Computed values

We ran r2SCAN on Ti2NbN3 in I4/mmm (+0.75% biaxial strain in the (001) plane) and found that its theoretical band gap is 0.0 eV.

We ran PBEsol on PbFe2SnO6 in R3 (shear strain of +2.25% between the [1-100] and [11-20] directions) and found that its theoretical band gap is 0.5 eV.

When ordered In0.5Al0.5N in P3m1 is calculated with PBEsol, the theoretical band gap is 0.6 eV. As measured, In0.5Al0.5N (alloy, wurtzite, P63mc) has an optical gap of 2.56 eV (film, sputtered on sapphire, degenerate n-type 10^20-10^21 cm-3, Burstein-Moss shifted).

When ordered Ga0.5Al0.5Sb in R3m (under uniaxial strain of -3% in the [11-20] direction) is calculated with PBE, the theoretical band gap is 0.4 eV.

When CdSnO3 in R32 ((0001)-plane biaxial strain: -1.5%) is calculated with HSE06, the theoretical band gap is 2.1 eV. As measured, unstrained CdSnO3 (Pnma) has a band gap of 3.0 eV (powder).

When Si2CO6 in C222 is calculated with HSE06@PBE, the theoretical band gap is 7.8 eV.

We ran HSE06 on ordered SnS0.25Se0.75 in Pm and found that its theoretical band gap is 1.1 eV. As measured, SnS0.25Se0.75 (alloy, Pnma) has a band gap of 0.94 eV (300 K).

We ran LAK on TiO2 in Fd-3m and found that its theoretical band gap is 3.8 eV. In experiments on TiO2 (anatase, I41/amd), the band gap is 3.2 eV (bulk).

When Be2Ir4GaAl in R-3m (-1.6% biaxial strain in the (0001) plane) is calculated with PBEsol, the theoretical band gap is 0.0 eV.

When RbAu3S2 in C2/m is calculated with HSE06@PBE, the theoretical band gap is 2.2 eV.

We ran HSE06@PBE on ordered Ge0.25Si0.75O2 in P321 ((0001)-plane biaxial strain: +1%) and found that its theoretical band gap is 6.4 eV.

We ran PBEsol+D3(BJ) on CsCNS in Pnma (shear strain of +3.6% between the [010] and [001] directions) and found that its theoretical band gap is 3.9 eV.

We ran PBEsol on IrCo in R-3m ((0001)-plane biaxial strain: -1%) and found that its theoretical band gap is 0.0 eV.

We ran LDA on VWO5 in I4mm (lattice fixed to that of SnWO5) and found that its theoretical band gap is 0.0 eV.

We ran SCAN on LiNiSi2 in Cmcm and found that its theoretical band gap is 0.0 eV.

We ran PBE on W2TeO9 in Cmmm (uniaxially strained by -3.6% along [001], zero transverse strain) and found that its theoretical band gap is 0.7 eV.

We ran PBEsol on Ti3VO8 in C2/m (uniaxially strained by +3% along [010], zero transverse strain) and found that its theoretical band gap is 0.0 eV.

We ran PBEsol0 on B4 ZnO (under uniaxial strain of +3% in the [0001] direction) and found that its theoretical band gap is 3.0 eV. In the lab, unstrained ZnO (wurtzite, P63mc) shows a band gap of 3.35 eV (300 K, direct).

We ran LDA on Mn2Fe5 in R-3m (under uniaxial strain of +1.5% in the [0001] direction) (remark: doubtful) and found that its theoretical band gap is 0.0 eV.

We ran LDA on Nb2W2Mo in I4/mmm ((001)-plane biaxial strain: +4.5%) and found that its theoretical band gap is 0.0 eV.

We ran LDA on ordered HgS0.5Se0.5 in P3m1 and found that its theoretical band gap is 0.0 eV.

We ran HSE06 on TaVO5 in Pmm2 and found that its theoretical band gap is 2.2 eV.

We ran r2SCAN on Pr3ZnC in Pm-3m (lattice fixed to that of Pr3CdC) and found that its theoretical band gap is 0.0 eV.

When ordered Si0.5Sn0.5 in Pmma ((001)-plane biaxial strain: -2.4%) is calculated with SCAN, the theoretical band gap is 0.0 eV.